Computed values

formula & space group & case & functional & remark & result & experimental value \\
\hline
HfTiZr2N & Pmmm & - & r²SCAN+SOC & - & atomic volume 17.4 Å³/atom & - \\
SrTiSb & I4/mmm & constrained to the SrScSb lattice & PBEsol+SOC & - & net magnetization 0.60 μB/atom & - \\
PbZnTe2 & P-4m2 & constrained to the HgZnTe2 lattice & EV93 & - & calculated E_gap 0.53 eV & - \\
CdAl4Sb4Te & R3m & - & HSE06 & - & ΔH_f -0.34 eV atom⁻¹ & - \\
tin arsenide (SnAs) & P6_3/mmc & - & LDA & - & density of states within about 0.2 eV of the Fermi energy 0.272 states/eV per atom & - \\
ordered Hf2In0.5Al0.5 & P-6m2 & constrained to the Sc4InAl lattice & PBEsol & - & ρ(300 K) 66.4 μΩ cm & - \\
Ruddlesden–Popper Sr3Ti2O7 & I4/mmm & +0.8% biaxial strain in the (001) plane & r2SCAN & - & strain energy per atom 1.568 meV per atom; mean biaxial stress (tension positive) 2.392 GPa & - \\
MgHg2Zn3Te6 & P3m1 & uniaxially strained by -3.6% along [0001] & vdW-DF3-opt1 & - & calculated E_gap 0.31 eV & - \\
Pd4Ag3Au & R-3m & - & PBEsol & - & stiffness matrix element C33 272.1 GPa; stiffness matrix element C44 46.54 GPa; highest zone-center phonon frequency of the computed cell 213.5 cm-1; mixing energy relative to PdAg and PdAu in the R-3m structure -11.20 meV per atom; Poisson's ratio ν_H in the Hill approximation 0.350; polycrystalline P-wave velocity 4.374 km/s & - \\
Sc4BiSb3Te4 & I4mm & - & PBEsol & without LO-TO splitting & highest Γ-point phonon frequency 233 cm-1 & - \\
Ti3FeAl4 & P4/mmm & - & PET-OMat-S (machine-learned potential) & - & minimum optical phonon frequency ω_min at the Γ point (imaginary modes negative) 106.1 cm-1 & - \\
ordered Ga0.75Al0.25N & P-43m & - & DD-r²SCANH & - & calculated direct band gap 4.099 eV & Ga0.75Al0.25N (alloy, P63mc): band gap = 3.95 eV (film, 106 nm, 300 K, spectroscopic ellipsometry) \\